Al2Se3 (Cc): theory against experiment

Volume: calculated: HSE06 hybrid DFT 25.46 Å³/atom; HSEsol 24.4 Å³/atom; PBE0 25.39 Å³/atom; SOGGA 24.13 Å³/atom; AM05 25.24 Å³/atom; HISS 25.05 Å³/atom; DFT (PBEsol) 24.55 Å³/atom; DFT (PBE) 26.1 Å³/atom; r2SCAN meta-GGA 25.35 Å³/atom; r2SCAN+rVV10 24.78 Å³/atom; PET-MAD-S 1.6 (machine-learned potential) 25.35 Å³/atom; PET-OMAD-S+D3(BJ) (machine-learned potential) 23.23 Å³/atom; HSE06+D3 23.7 Å³/atom; CHGNet 0.3.0 (machine-learned potential) 25.61 Å³/atom | experiment: 24.63 Å³/atom (diffraction)